Computed values

Formula; Symmetry; Case; expt.; Theory; Remark; Result
Al7Nb; No. 225; -; -; PBEsol; doubtful: two programs disagree under PBEsol; λe-ph 0.988
Al2AgAsTe2; No. 119; -; -; r2SCAN; -; "ρ 4.883 g/cm3; average nearest-neighbour interatomic distance 2.588 Å; a 4.192 Å; lattice constant c 19.05 Å; avg. NN distance at the Al site (4 neighbors) 2.564 Å"
LiMgZrAu; F-43m; -; -; GW (G0W0 from PBEsol); -; computed energy gap 0.62 eV
VNbTaN3; No. 143; -; -; PET-OMat-S (machine-learned potential); -; cell volume per atom 10.9 Å^3/atom
Ga4P3As; P-43m; -; -; r2SCAN; -; "lowest zone-center optical phonon frequency (negative if imaginary) 101.6 cm-1; direction-averaged lattice contribution to the thermal conductivity at 300 K 50.61 W m-1 K-1; Tr(κL)/3 at 300 K with zero isotopic mass variance 52.74 W m-1 K-1"
orthorhombic MgSiN2; -; +1.6% equibiaxial strain in (001), other strain components zero; unstrained MgSiN2 (Pna21): static permittivity 9.5 (powder); r2SCAN; -; total (electronic + ionic) dielectric constant 8.8
chalcopyrite-type CuPN2; -; -2.4% [001] uniaxial strain; -; HSE06+BSE; -; 589 nm refractive index with excitonic contributions included 2.427
AgTi3N; No. 194; -; -; PBEsol; -; "lowest zone-center optical phonon frequency (negative if imaginary) 96.81 cm-1; phonon-induced electrical resistivity parallel to the basal plane at 300 K 81.33 μΩ·cm; phonon-limited electrical resistivity ρc at 300 K 45.64 μΩ·cm; λe-ph 0.422; conduction-electron mean free path at 300 K 2.936 nm"
AlScN2; No. 141; -0.75% equibiaxial strain in (001); -; r2SCAN; -; computed Eg^dir 1.504 eV
gamma-CuTi-type AgTi; -; -; -; optB88-vdW; doubtful; average band velocity magnitude at EF 3.480 10⁵ m/s
CsRb2InI6; R3; -; -; PET-MAD-S 1.6+D3(BJ) (machine-learned potential); -; formation energy from the elements -1.49 eV/atom
InAl2PBi2; P3m1; on the lattice of InAl2PSb2; -; WC; -; density of states within about 0.2 eV of the Fermi energy 0.151 states/eV per atom
Al4CuNbTi2; No. 47; -; -; PBEsol; -; compression modulus 129 GPa
Ga2B2P3Sb; R3m; -; -; PBEsol; -; lowest zone-center optical phonon frequency (negative if imaginary) 66.70 cm-1
Ba3Sc2Cu2O5Te2; I4/mmm; -; -; HSE06; -; cell volume per atom 18.6 Å^3/atom
Ga3P2As; I-4m2; -2% biaxial strain in the (001) plane; -; PBEsol; -; cell volume per atom 20.4 Å^3/atom
2H-NiBaO3; No. 194; -; -; HISS; -; computed energy gap 3.80 eV
Bi2Mg2Sr; No. 139; -1% equibiaxial strain in (001); -; SevenNet-l3i5+D3(BJ) (machine-learned potential); without LO-TO splitting; highest-frequency Γ mode without LO–TO splitting 225 cm-1
Ru3WO8; Immm; -; -; MS-B86bl; doubtful: it includes the strain energy of another functional's geometry; formation energy from the elements -1.12 eV/atom
AlFe4VGe2; No. 166; -; -; r2SCAN; -; "ρ 8.218 g/cm3; average nearest-neighbour interatomic distance 2.432 Å; a 3.992 Å; lattice constant c 19.62 Å; avg. NN distance at the Ge site (8 neighbors) 2.447 Å"
CuTi3N; No. 194; at the lattice parameters of Ti3AuN; -; r2SCAN; doubtful; "phonon-induced electrical resistivity parallel to the basal plane at 300 K 99.09 μΩ·cm; phonon-limited electrical resistivity ρc at 300 K 76.36 μΩ·cm; λe-ph 0.281; conduction-electron mean free path at 300 K 2.849 nm"
YHfB4; No. 47; -; -; rSCAN; -; density of states within about 0.2 eV of the Fermi energy 0.186 states/eV per atom
normal spinel Al2MgO4; -; +2% [110] uniaxial strain; -; MACE-MPA-0 (machine-learned potential); -; "E_strain 3.025 meV/atom; uniaxial stress σ (positive in tension) 4.921 GPa"
InHg2RbSe4; No. 23; -; -; PBEsol; -; Debye temperature from elastic wave velocities 130.1 K